Simulation summary

Calculations on a neutral Cu interstitial in CaInVF6 (space group P312) (27-atom cell) with DFT (PBEsol) yield a total magnetization of the cell of 7 μ_B and a largest atomic spin magnetic moment of 1.842 μ_B. Calculations on TaW5Au2 (space group P-4m2) with HSE06 hybrid DFT (remark: doubtful: it includes the strain energy of another functional's geometry) yield a W3Au–Ta3Au mixing energy (Pm-3n endmembers as reference) of 4.243 meV/atom. Calculations on the (001) Nb6WMo5 surface (space group Immm, No. 71) (13.6 Å thick) with r2SCAN meta-GGA yield a γ_surf of 2.73 J m-2. With r2SCAN meta-GGA, we obtain for a neutral Al vacancy (site 3 of 4) in Al4N3P (space group P3m1) (32-atom cell) a mean radial shift ⟨Δr⟩ of the defect's first neighbours (negative if inward) of 0.173 Å and a largest displacement magnitude among host-lattice atoms of 0.332 Å. With DFT (PBEsol), we obtain for stannite Ag2CdGeSe4 (remark: without LO-TO splitting) a highest optical phonon frequency at Γ of 261 1/cm. Calculations on Na2HgSe2 (space group I4/mmm, No. 139) with r2SCAN meta-GGA yield a calculated Eg of 1.42 eV. Calculations on the (100) surface of SnGeSi4 (space group I-4m2) (4.0 Å film, hydrogen-capped) with optPBE-vdW (remark: doubtful: it includes the strain energy of another functional's geometry) yield a γ (relative to bulk and molecular H2) of 0.284 J m-2. With PBEsol+DMFT, we obtain for CoPd3 (space group P63/mmc) a largest screened d-shell local moment in the paramagnetic phase of 1.874 μ_B and a largest unscreened (instantaneous) d-shell local moment of 2.016 μ_B. With optB86b-vdW, we obtain for Al substituting for Si in Hf2ZrSiC4 (space group P3m1) (1 in 4) (remark: doubtful) a total magnetization of the cell of 0.222 μ_B and a largest atomic spin magnetic moment of 0.028 μ_B. With SCAN0, we obtain for Cr substituting for Fe (site 1 of 2) in Cs6Fe2O5 (space group Cm) (1 in 4) a calculated maximum bandgap in the neighbourhood of the Fermi energy of 1.838 eV, a calculated E_gap (HOMO-LUMO) of 1.838 eV, a total magnetization of the cell of 2 μ_B and a largest atomic spin magnetic moment of 3.605 μ_B. With BEEF-vdW, we obtain for In(Si) in γ-Y2Si2O7 (sublattice concentration 1/8) (remark: doubtful: it includes the strain energy of another functional's geometry) a ΔE_sub of 7.26 eV. Calculations on Hf6Nb6Sn3Si (space group R-3, No. 148) with r2SCAN meta-GGA yield a formation enthalpy of -0.27 eV per atom. With r2SCAN+SOC, we obtain for Ba2Pt2Al3 (space group C2/m, No. 12) a calculated Eg of 0.00 eV. With PET-MAD-S 1.6 (machine-learned potential), we obtain for the (010) surface of Fr4RbBr5 (space group Immm) (3.6 Å film) a γ_surf of 0.11 J m-2. Calculations on Hf(Mg) in wolframite-type MgMoO4 (sublattice concentration 1/4) with DFT (PBEsol) yield a total magnetization of the cell of 1.999 μ_B and a largest atomic spin magnetic moment of 0.445 μ_B. Calculations on MgCd2Zn5O8 (space group Pm, No. 6) with HSE06 hybrid DFT yield a calculated Eg of 2.05 eV. With r2SCAN meta-GGA, we obtain for a neutral Si-on-Ta antisite in TaSiTe (space group P4/nmm) (24-atom cell) an electronic density of states near the Fermi level (within about 0.4 eV) of 0.380 states/eV per atom. With HSE06 hybrid DFT, we obtain for V(Ca)^0 in CaAuZn3 (space group C2/c, No. 15) (supercell of 30 atoms) an electronic density of states near the Fermi level (within about 0.4 eV) of 0.348 states/eV per atom. With SevenNet-l3i5 (machine-learned potential), we obtain for Ba2LaRuS2O4 (space group I4/mmm, No. 139) (remark: not the ground state) an average volume per atom of 20.0 Å3/atom. With WC, we obtain for the (101) Cs2TeI4 surface (space group I4/mmm, No. 139) (6.4 Å thick) an ionization potential (IP) of 4.92 eV. Calculations on Cs2KRhCl6 (space group Fm-3m) with r2SCAN meta-GGA yield a calculated maximum bandgap in the neighbourhood of the Fermi energy of 2.061 eV and a calculated E_gap (HOMO-LUMO) of 2.061 eV. Calculations on YPd2Si2 (space group I4/mmm, No. 139) with DFT (PBEsol) yield an electronic density of states near the Fermi level (within about 0.2 eV) of 0.509 states/eV per atom. Calculations on Re substituting for Ge in ZrGeO4 (space group I41/a) (1 in 8) with SevenNet-l3i5 (machine-learned potential) yield a ΔE_sub of 1.91 eV. Calculations on KRuO4 (space group I4_1/a, No. 88) with DFT (PBEsol) yield an electronic density of states near the Fermi level (within about 0.4 eV) of 0.600 states/eV per atom, a spin polarization around the Fermi energy of 40.34 % and a largest atomic spin magnetic moment of 0.409 μ_B. Measurements on it find an ordered moment of 0.57 μB (for Ru, estimated from a single weak magnetic reflection, at 3.5 K, by neutron diffraction, on a powder). Calculations on a slab model of the (100) surface of BeCN2 (thickness ≈ 9 Å, indices referred to the ordered cell, Si substituted for the outermost C) with HSE06 hybrid DFT yield a calculated minimum vertical band gap of 1.296 eV. Calculations on HgZn2S3 (space group R3m, No. 160) with r2SCAN+rVV10 yield a calculated maximum bandgap in the neighbourhood of the Fermi energy of 1.119 eV and a calculated E_gap (HOMO-LUMO) of 1.119 eV. Calculations on O(i)^0 in Ni6Zn2Ge (space group P-62m, No. 189) (supercell of 27 atoms) with HSE06 hybrid DFT yield an electronic density of states near the Fermi level (within about 0.4 eV) of 0.422 states/eV per atom. With HSE12s, we obtain for the (010) Pd4BiAs3 surface (space group Imm2, No. 44) (18.0 Å thick) a calculated Eg of 0.00 eV. Calculations on MnPdNi3 (space group C2, No. 5) with DFT (PBEsol) yield a calculated Eg of 0.00 eV. With HISS, we obtain for Na3LaCl6 (space group R-3, No. 148) a calculated minimum vertical band gap of 7.436 eV. With DFT (PBEsol), we obtain for Fe(Mn) in MnPdTe (space group R3m, No. 160) (sublattice concentration 1/8) a ΔE_sub of 0.89 eV. With r2SCAN+D3(BJ), we obtain for Ag substituting for Mg in SrMg2Cu2Sn2 (space group R-3m) (1 in 8) a ΔE_sub of 0.34 eV.